DFT results

## CaFe2SiP (space group I4mm)
PBEsol results
remark: without LO-TO splitting
highest zone-center phonon: 424 cm-1

## Sr2CdO2Br2 (space group C2/m)
HSE06 results
electron effective mass: 0.37 m_e

## MgAuAl4 (space group C2/m)
r2SCAN results
density: 5.416 g/cm³
mean distance to the nearest neighbour: 2.829 Å
lattice constant a: 5.030 Å
lattice constant b: 8.656 Å
lattice constant c: 4.943 Å
β of the conventional cell: 110.3 °

## wurtzite MgSe
r2SCAN results
lattice constant a: 4.216 Å
lattice constant c: 6.806 Å
density: 3.274 g/cm³
mean distance to the nearest neighbour: 2.570 Å
mean distance from Se to its 4 nearest neighbours: 2.572 Å
expt.: a = 4.145, c = 6.723 Å (hexagonal); MgSe (phase not stated): density 4.268 g/cm³

## AlWO4 (space group Cmmm)
PBEsol results
volume: 9.9 Å³/atom
expt.: AlWO4 (C2/m): volume 9.78 Å³/atom (diffraction)

## tetragonal V4Fe (space group I4/m, no. 87), P = 6 GPa
MACE-MPA-0 (machine-learned potential) results
volume: 12.4 Å³/atom

## rhombohedral Hf2S3 (space group R-3m, no. 166)
r2SCAN+rVV10 results
remark: without LO-TO splitting
highest zone-center phonon: 373 cm-1

## ZnHfO3 (space group R3c)
evGW@r2SCAN results
computed band gap: 6.16 eV